Calculated properties

[PBE] TiTaAl6 (space group P4/mmm): lattice parameter a = 3.849 Å, lattice constant c = 8.623 Å, D_calc = 5.078 g cm⁻³, ⟨dNN⟩ = 2.722 Å, minimum first-shell distance around Al = 2.722 Å, maximum distance from Al to its first-shell neighbors = 2.898 Å
[PBE+D3(BJ)] Te-I, under biaxial strain of +3.6% in the (0001) plane: lattice parameter a = 4.470 Å, lattice constant c = 5.804 Å, D_calc = 6.328 g cm⁻³, ⟨dNN⟩ = 2.897 Å, minimum first-shell distance around Te = 2.897 Å, maximum distance from Te to its first-shell neighbors = 2.897 Å [observed: unstrained Te (A8, hexagonal, P3121): a = 4.457, c = 5.927 Å (298 K); unstrained Te (rhombohedral, P3121): density 6.232 g/cm³]
[PBEsol] Pt4Bi7Sb (space group R3), +1.6% biaxial strain in the (0001) plane: lattice parameter a = 9.543 Å, lattice constant c = 11.53 Å, D_calc = 12.96 g cm⁻³, ⟨dNN⟩ = 2.759 Å, minimum first-shell distance around Sb = 2.711 Å, maximum distance from Sb to its first-shell neighbors = 2.973 Å
[PBE] AgInOS (space group P3m1), pressure: 4 GPa: lattice parameter a = 3.699 Å, lattice constant c = 6.459 Å, D_calc = 5.875 g cm⁻³, ⟨dNN⟩ = 2.293 Å, minimum first-shell distance around O = 2.192 Å, maximum distance from O to its first-shell neighbors = 2.369 Å
[PBEsol] LiBaP (space group P-62m): lattice parameter a = 7.553 Å, lattice constant c = 4.522 Å, D_calc = 3.908 g cm⁻³, ⟨dNN⟩ = 2.989 Å
[PBEsol] InLiTe2 (space group P3m1): lattice parameter a = 4.508 Å, lattice constant c = 7.272 Å, D_calc = 4.892 g cm⁻³, ⟨dNN⟩ = 2.712 Å, minimum first-shell distance around Te = 2.636 Å, maximum distance from Te to its first-shell neighbors = 2.898 Å [observed: InLiTe2 (tetragonal, I-42d): density 4.87 g/cm³]
[PBEsol] MoN2Zr (space group C2/m), under biaxial strain of -0.8% in the (001) plane: lattice parameter a = 15.11 Å, b-axis lattice constant = 2.999 Å, lattice constant c = 5.766 Å, D_calc = 8.207 g cm⁻³, ⟨dNN⟩ = 2.172 Å, minimum first-shell distance around Mo = 2.121 Å
[PBEsol] Cu7Ni (space group C2/m), under biaxial strain of +1.2% in the (001) plane: lattice parameter a = 8.817 Å, b-axis lattice constant = 5.104 Å, lattice constant c = 4.321 Å, D_calc = 9.131 g cm⁻³, ⟨dNN⟩ = 2.504 Å, minimum first-shell distance around Cu = 2.502 Å
[PBEsol] ZrTa2IrSi4 (space group Pm): lattice parameter a = 5.080 Å, b-axis lattice constant = 3.827 Å, lattice constant c = 6.324 Å, D_calc = 10.30 g cm⁻³, ⟨dNN⟩ = 2.496 Å, angle β between the conventional lattice vectors a and c = 96.41 deg
[PBE] Ag2F5Na3 (space group Immm), uniaxial strain ε = -2% along [001]: lattice parameter a = 3.412 Å, b-axis lattice constant = 4.880 Å, lattice constant c = 17.11 Å, D_calc = 4.428 g cm⁻³, ⟨dNN⟩ = 2.372 Å, minimum first-shell distance around Na = 2.303 Å
[r²SCAN] C2NbTa (space group P4/mmm), pressure: 5 GPa: lattice parameter a = 3.148 Å, lattice constant c = 4.451 Å, D_calc = 11.21 g cm⁻³, ⟨dNN⟩ = 2.226 Å, minimum first-shell distance around C = 2.226 Å, maximum distance from C to its first-shell neighbors = 2.226 Å
[r²SCAN] Sc3GaAlN5 (space group I4mm), -0.75% biaxial strain in the (001) plane: lattice parameter a = 3.088 Å, lattice constant c = 21.96 Å, D_calc = 4.785 g cm⁻³, ⟨dNN⟩ = 2.138 Å, minimum first-shell distance around Al = 2.087 Å, maximum distance from Al to its first-shell neighbors = 2.183 Å
[PBE] Ag2PdSn (space group Pm), +1% biaxial strain in the (001) plane: lattice parameter a = 5.273 Å, b-axis lattice constant = 4.796 Å, lattice constant c = 5.826 Å, D_calc = 9.938 g cm⁻³, ⟨dNN⟩ = 2.875 Å, minimum first-shell distance around Pd = 2.829 Å
[PBE] CaO2SeTi (space group Amm2), pressure: 10 GPa: lattice parameter a = 4.901 Å, b-axis lattice constant = 5.513 Å, D_calc = 4.415 g cm⁻³, ⟨dNN⟩ = 2.131 Å, avg. NN distance at the Ti site (4 neighbors) = 1.956 Å
[PBE] Sn3Bi2 (space group Pn-3m), +1.5% uniaxial strain along [111]: lattice parameter a = 7.320 Å, D_calc = 6.558 g cm⁻³, ⟨dNN⟩ = 3.168 Å, minimum first-shell distance around Bi = 3.167 Å, maximum distance from Bi to its first-shell neighbors = 3.176 Å, average transverse strain = -0.795 %
[PBEsol] HfLi8O6 (space group R-3): lattice parameter a = 5.441 Å, lattice constant c = 15.33 Å, D_calc = 4.181 g cm⁻³, ⟨dNN⟩ = 1.926 Å, minimum first-shell distance around Li = 1.878 Å, maximum distance from Li to its first-shell neighbors = 2.611 Å
[PBEsol] Rb2TeO3 (space group C2/m): lattice parameter a = 11.62 Å, b-axis lattice constant = 6.441 Å, lattice constant c = 7.454 Å, D_calc = 4.149 g cm⁻³, ⟨dNN⟩ = 2.208 Å, angle β between the conventional lattice vectors a and c = 96.23 deg
[PBE] ilmenite BiNaO3, pressure: 4.5 GPa: lattice parameter a = 5.601 Å, lattice constant c = 15.53 Å, D_calc = 6.611 g cm⁻³, ⟨dNN⟩ = 2.148 Å, minimum first-shell distance around Bi = 2.107 Å, maximum distance from Bi to its first-shell neighbors = 2.169 Å [observed: BiNaO3 (R-3) at ambient pressure: a = 5.56, c = 16.02 Å (diffraction), density 6.5 g/cm³ (given as relative density)]
[rev-vdW-DF2] AlB2GaN4 (space group Imm2): lattice parameter a = 2.913 Å, b-axis lattice constant = 12.78 Å, lattice constant c = 5.037 Å, D_calc = 3.089 g cm⁻³, ⟨dNN⟩ = 1.673 Å
[LDA] 24R-CSi: lattice parameter a = 3.067 Å, lattice constant c = 60.18 Å, D_calc = 3.259 g cm⁻³, ⟨dNN⟩ = 1.878 Å, minimum first-shell distance around C = 1.877 Å, maximum distance from C to its first-shell neighbors = 1.886 Å [observed: a = 3.073, c = 52.78 Å (21R); CSi (hexagonal, P63mc): density 3.2 g/cm³ (300 K)]
[PBEsol] O6ScSr2Ta (space group C2/c): lattice parameter a = 7.978 Å, b-axis lattice constant = 8.095 Å, lattice constant c = 8.003 Å, D_calc = 6.389 g cm⁻³, ⟨dNN⟩ = 2.114 Å, angle β between the conventional lattice vectors a and c = 90.02 deg
[PBEsol] Se7Te2 (space group P1), pressure: 2 GPa: lattice parameter a = 6.611 Å, b-axis lattice constant = 6.640 Å, lattice constant c = 6.674 Å, D_calc = 6.171 g cm⁻³, ⟨dNN⟩ = 2.529 Å, minimum first-shell distance around Se = 2.488 Å
[PBE+D3(BJ)] AgCl2Cu (space group P-4m2): lattice parameter a = 4.446 Å, D_calc = 5.168 g cm⁻³, ⟨dNN⟩ = 2.534 Å
[PBEsol] CuS4V2 (space group Fd-3m), pressure: 1.5 GPa: lattice parameter a = 9.687 Å, D_calc = 4.292 g cm⁻³, ⟨dNN⟩ = 2.240 Å, minimum first-shell distance around V = 2.371 Å, maximum distance from V to its first-shell neighbors = 2.371 Å, volumetric strain = -1.563 % [observed: CuS4V2 (spinel, Fd-3m) at ambient pressure: a = 9.824 Å, density 4.12 g/cm³ (X-ray density)]